Simulation summary

Formula & Symmetry & Case & experiment & Theory & Average volume per atom [Å^3/atom] \\
\hline
ordered Ba0.5Sr0.5PbO3 & Pmma, orthorhombic & Pmma order with 33% unlike pairs & - & r2SCAN & 15.4 \\
Ru & - & +0.75% biaxial strain in the (10-10) plane & unstrained Ru (P63/mmc): volume 13.55 Å³/atom (diffraction) & PBEsol & 13.5 \\
InCuPI & I212121, orthorhombic & -3% biaxial strain in the (100) plane & - & LDA & 25.3 \\
In3Mg & Pm-3m, cubic & - & - & PBEsol & 23.8 \\
TaVCSi & R3m, rhombohedral & - & - & r2SCAN & 12.8 \\
ordered GaP0.8As0.2 & R3m, rhombohedral & - & - & PBEsol & 20.6 \\
bcc Fe & - & - & volume 11.73 Å³/atom (diffraction) & r2SCAN & 11.8 \\
low quartz (SiO2) & - & -1% uniaxial strain along [0001] & unstrained SiO2 (P3221): volume 12.58 Å³/atom (298 K, diffraction) & BKS (force field) & 12.6 \\
CuPt & P3m1, trigonal & +1.5% biaxial strain in the (0001) plane & - & MEAM (force field) & 13.9 \\
Hg2CuAuSi2 & F222, orthorhombic & at 5 GPa & - & PBEsol & 16.9 \\
GdMnSb3 & Pbcm & - & - & PBE+U & 24.2 \\
CsKTeCl6 & F-43m & +4.5% biaxial strain in the (111) plane & - & PET-MAD-S 1.6 (machine-learned potential) & 32.9 \\
Ca2LaSiP & P4mm & - & - & PBEsol & 31.5 \\
YCrO3 & R-3c & -0.5% biaxial strain in the (0001) plane & - & PBE & 11.0 \\
Al2FeCrGe2 & P-4m2, tetragonal & +1% biaxial strain in the (100) plane & - & PET-OMat-S (machine-learned potential) & 15.2 \\
GeSi2C2Sn & Imm2 & +1% uniaxial strain along [010] & - & PBEsol & 14.8 \\
Al2ScLaO6 & R3, rhombohedral & - & - & PBEsol & 10.4 \\
GaAgPtMg & F-43m, cubic & at 4 GPa & - & optB88-vdW & 16.3 \\
antifluorite Rb2Se & Fm-3m, cubic & - & volume 42.97 Å³/atom (diffraction) & PBEsol & 42.0 \\
ordered AlAs0.75Sb0.25 & R3m, rhombohedral & at 4 GPa & - & r2SCAN & 23.2 \\
ordered Zr0.5Hf0.5N & P4/mmm, tetragonal & - & - & MACE-MPA-0 (machine-learned potential) & 11.9 \\
WS2 & P63/mmc, hexagonal & - & volume 17.68 Å³/atom (diffraction) & PET-OMAD-S+D3(BJ) (machine-learned potential) & 16.5 \\
ordered PdNi3Ge0.5Si3.5 & Pm, monoclinic & -1.5% uniaxial strain along [010] & - & PBEsol & 12.7 \\
Co4Mn3Ge4 & Immm, orthorhombic & - & - & PBE & 13.5 \\